DFT results

Calculations on Ga2Al3As5 (gallium aluminum arsenide) (I-4m2) (ε_biax = +1.6% in the (001) plane) with HSEsol yield a calculated lowest direct bandgap of 1.473 eV.
Calculations on NbPBr (P-6m2) (-1.5% biaxial strain in the (0001) plane, other dimensions held) with PBE+D3(BJ) yield an average nearest-neighbor distance of 2.542 Å, a d_min(Nb–first shell) of 2.434 Å and a distance from niobium to the furthest atom in its first coordination sphere of 2.675 Å.
Calculations on In3GaSe4 (indium gallium selenide) (Pm) (-3.6% uniaxial strain parallel to [100]) with PBE+D3(BJ) yield a lattice parameter along the a axis of 6.635 Å, a unit-cell parameter b of 4.011 Å, a c of 16.60 Å, a D_calc of 5.489 g/cm^3, an average nearest-neighbor distance of 2.575 Å and a d_min(Se–first shell) of 2.462 Å.
With DFT-PBEsol, we obtain for triiron silicide (Fe3Si) (Pm-3m) a mean carrier speed at the Fermi energy of 2.349 10⁵ m/s, a maximum site-projected spin moment of 2.091 μB, an intraband plasma frequency ω_p (isotropic average) of 3.699 eV and an orientationally averaged ρλ figure of merit of 10.21 10⁻¹⁶ Ω m². In experiments on Fe3Si (D03, Fm-3m), the ordered moment is 2.3 μB (for Fe, B site, approximate, neutron diffraction).
Calculations on Fe2CoCu (P2/m) (on the lattice of Fe2CoPd) with DFT-PBEsol yield a D(E) averaged from about 0.2 eV below to about 0.2 eV above E_F of 0.962 states/eV per atom, a mean carrier speed at the Fermi energy of 2.783 10⁵ m/s, a near-E_F spin polarization of -61.66 % and a maximum site-projected spin moment of 2.715 μB.
With revPBE, we obtain for α-Sn (Fd-3m) a volume per atom of 37.4 Å³/atom. When Sn (Fd-3m) is measured, the volume is 34.19 Å³/atom (diffraction).
Calculations on Na2CaNI (P4/mmm) (+1.5% uniaxial strain parallel to [100]) with DFT-PBE yield a c of 4.728 Å, a D_calc of 3.200 g/cm^3, an average nearest-neighbor distance of 2.628 Å, a d_min(I–first shell) of 3.421 Å, a distance from iodine to the furthest atom in its first coordination sphere of 3.529 Å and an average strain perpendicular to the loading direction of -0.270 %.
With DFT-r2SCAN, we obtain for YLaAl2O6 (yttrium lanthanum aluminum oxide) (P21/c) (lattice fixed to that of YLuAl2O6) a reciprocal of the direction-averaged inverse hole effective mass of 1.519 m_0.
With DFT (LDA), we obtain for Hf2Zr2Ti3N7 (hafnium zirconium titanium nitride) (R3m) (ε_biax = +0.75% in the (0001) plane) a D(E) averaged from about 0.4 eV below to about 0.4 eV above E_F of 0.349 states/eV per atom, an energy relative to the unstrained structure of 1.775 meV/atom and a mean in-plane stress σ_∥ (positive = tensile) of 3.700 GPa.
With vdW-DF-cx, we obtain for HfZr2Ti2N5 (R-3m) a volume per atom of 10.9 Å³/atom.
With DFT-PBE, we obtain for Ge3Si3N8 (R-3m) (remark: doubtful: it includes the strain energy of another functional's geometry) a ΔE_f of -0.41 eV per atom.
With DFT-PBEsol, we obtain for MgGa2As2 (Cmmm) (remark: doubtful) a D(E) averaged from about 0.2 eV below to about 0.2 eV above E_F of 0.367 states/eV per atom.
Calculations on 2H-tungsten diselenide (ε_biax = -2.25% in the (0001) plane) with GFN1-xTB (tight binding) yield a volume per atom of 18.1 Å³/atom. In the lab, unstrained WSe2 (P63/mmc) shows a volume of 20.15 Å³/atom (diffraction).
With PBEsol+D3, we obtain for 2H delafossite copper indium oxide a volume per atom of 13.5 Å³/atom. In the lab, CuInO2 (R-3m) shows a volume of 13.60 Å³/atom (diffraction).
With PBE+U, we obtain for Ti2CrNiO6 (titanium chromium nickel oxide) (R3) a ΔE_f of -2.72 eV per atom.
With DFT-PBEsol, we obtain for AlB2-type chromium diboride (P6/mmm) a bare c-axis plasma frequency ω_p,c of 6.509 eV, an orientationally averaged ρλ figure of merit of 5.645 10⁻¹⁶ Ω m², a bulk resistivity × MFP, basal plane of 6.792 10⁻¹⁶ Ω m² and a ρλ along the c-axis of 4.220 10⁻¹⁶ Ω m².
Calculations on a nanosheet of platinum diselenide (PtSe2) (uniaxial strain ε_yy = -2.4%, y in-plane and ⊥ shortest lattice vector) with DFT-PBEsol (remark: doubtful) yield an effective mass of electrons of 0.27 m_0.
With DFT-PBE, we obtain for Ba2SnTiO6 (barium tin titanium oxide) (Amm2) (lattice fixed to that of Pb2SnTiO6) an average nearest-neighbor distance of 2.129 Å and a mean distance d_avg of the 5 nearest atoms from the Ba site of 2.856 Å.
Calculations on Ti4NbN5 (R-3m) (-1.6% uniaxial strain along [0001]) with DFT-PBEsol yield a lattice parameter along the a axis of 3.004 Å, a c of 36.39 Å, a D_calc of 6.208 g/cm^3, an average nearest-neighbor distance of 2.105 Å, a d_min(Nb–first shell) of 2.180 Å and a distance from niobium to the furthest atom in its first coordination sphere of 2.180 Å.
Calculations on WMo3S3Te5 (Cm) with HSEsol yield a calculated lowest direct bandgap of 1.158 eV.
With DFT-PBEsol, we obtain for Ga3AlO6 (Cm) (-1% uniaxial strain along [010]) a calculated electronic band gap of 2.74 eV. Experiment gives Al0.5Ga1.5O3 (alloy, monoclinic beta, C2/m) a band gap of 5.15 eV (film, XPS energy loss onset).
Calculations on calcite-type cobalt carbonate (+1.5% uniaxial strain parallel to [0001]) with CHGNet 0.3.0 (machine-learned potential) yield an energy relative to the unstrained structure of 0.157 meV/atom and a uniaxial stress (tension positive) of 0.416 GPa.
With DFT-r2SCAN, we obtain for LiYCrO4 (lithium yttrium chromium oxide) (P21/c) a magnetization M of 0.29 Bohr magnetons per atom.
With DFT-PBE, we obtain for Ba2ZrSnO6 (barium zirconium tin oxide) (P4/mmm) a volume per atom of 14.9 Å³/atom.
Calculations on Ti3GeO8 (Pm) with PET-OMAD-S (machine-learned potential) yield a volume per atom of 16.1 Å³/atom.
Calculations on intermetallic Cr6FeNi (Pm-3) with SevenNet-l3i5 (machine-learned potential) (remark: without LO-TO splitting) yield a highest optical phonon frequency at Γ of 303 1/cm.
With DFT-PBE, we obtain for hexagonal yttrium oxysulphide (ε_biax = +2% in the (11-20) plane) an effective mass of electrons of 0.68 m_0.
With DFT-PBEsol, we obtain for intermetallic Zr3Sn (Fm-3m) (+4.5% uniaxial strain parallel to [111]) a calculated electronic band gap of 0.00 eV. In experiments on unstrained Zr3Sn (A15, Pm-3n), the band gap is 0 eV (a metal, no gap).
With DFT-r2SCAN, we obtain for SiC (Pmm2) (+1.2% biaxial strain in the (010) plane) a lattice parameter along the a axis of 2.930 Å, a unit-cell parameter b of 6.690 Å, a c of 4.412 Å, a D_calc of 3.079 g/cm^3, an average nearest-neighbor distance of 1.829 Å and a d_min(C–first shell) of 1.602 Å. Experimentally, unstrained SiC (phase not stated) has a density of 3200 kg/m³, or 3.2 g/cm³ (filament).
Calculations on a nanosheet of Hf2TiS3Se3 with DFT-PBE yield an EA of 5.27 eV.
With DFT-PBEsol, we obtain for marcasite FeTe2 (Pnnm) a D(E) averaged from about 0.2 eV below to about 0.2 eV above E_F of 0.156 states/eV per atom.
Calculations on TiPd2Zn (P4/mmm) (+3% biaxial strain in the (001) plane, other dimensions held) with DFT-PBEsol yield a D(E) averaged from about 0.2 eV below to about 0.2 eV above E_F of 0.878 states/eV per atom, a mean carrier speed at the Fermi energy of 2.911 10⁵ m/s, an energy relative to the unstrained structure of 25.93 meV/atom and a mean in-plane stress σ_∥ (positive = tensile) of 9.723 GPa.